At the r2SCAN level, BaSb₂O₆ [P3̄1m] shows a calculated lowest direct bandgap of 3.874 eV.
According to GW (G0W0 from PBE), AlSb [F4̄3m] (-1.5% uniaxial strain along [110]) has a calculated lowest direct bandgap of 2.294 eV. Experimentally, unstrained AlSb (F-43m) has a smallest direct gap of 2.15 eV.
According to LDA, ordered Mg₀.₅Zn₀.₅O [P3m1] (+4.5% uniaxial strain along [0001], other dimensions held) has a calculated lowest direct bandgap of 1.588 eV. Experimentally, Mg0.5Zn0.5O (alloy, P63mc) has a band gap of 4.5 eV (film).
According to PBE, GaYN₂ [P3m1] (-2% biaxial strain in the (0001) plane) has a calculated lowest direct bandgap of 1.387 eV.
According to GW (G0W0 from PBE), zinc-blende ZnS [F-43m] (-1.5% uniaxial strain along [111]) has a calculated lowest direct bandgap of 3.342 eV. As measured, unstrained ZnS (zinc blende, F-43m) has a band gap of 3.68 eV (direct, bulk).
At the HSE03 level, ordered AlAs₀.₅Sb₀.₅ [P4̄m2] (-2% biaxial strain in the (001) plane) shows a calculated lowest direct bandgap of 1.239 eV.
At the mBJ level, antifluorite Na₂S [Fm3̄m] (at 6 GPa) shows a calculated lowest direct bandgap of 5.530 eV.
At the r²SCAN+D3(BJ) level, c-BN (at 4 GPa) shows a calculated lowest direct bandgap of 9.664 eV. When BN (hexagonal (layered), P63/mmc) is measured, the smallest direct gap is 6.42 eV (film, 300 K, photocurrent excitation spectroscopy).
At the PBE level, wurtzite ZnO [P6₃mc] (+2.25% uniaxial strain along [0001]) shows a calculated lowest direct bandgap of 0.769 eV. When unstrained ZnO (P63mc) is measured, the band gap is 3.2 eV (bulk).
According to HSE06, LaKS₂ [R3̄m] has a calculated lowest direct bandgap of 3.666 eV.
According to PBE+D3(BJ)+SOC, cubic BaF₂ [Fm3̄m] has a calculated lowest direct bandgap of 6.893 eV. Experiment gives BaF2 (Fm-3m) a smallest direct gap of 11.0 eV (far-UV reflectance).
According to PBE0@PBE, AlB₂N₃ [I4̄m2] has a calculated lowest direct bandgap of 5.671 eV.
At the PBEsol level, zinc-blende SiGe [F-43m] (at 1.5 GPa) shows a calculated lowest direct bandgap of 1.759 eV.
According to GW (G0W0 from PBE), antifluorite Li₂S (at 15 GPa) has a calculated lowest direct bandgap of 6.856 eV.
At the GW (G0W0 from PBEsol) level, cuprite Cu₂O (+1.5% uniaxial strain along [001]) shows a calculated lowest direct bandgap of 1.214 eV. In the lab, unstrained Cu2O (Pn-3m) shows a band gap of 2.1 eV (direct).
According to HSE06, NiScSb [F4̄3m] (on the lattice of LuNiSb) has a calculated lowest direct bandgap of 1.476 eV and a largest atomic spin magnetic moment of 0.000 μB.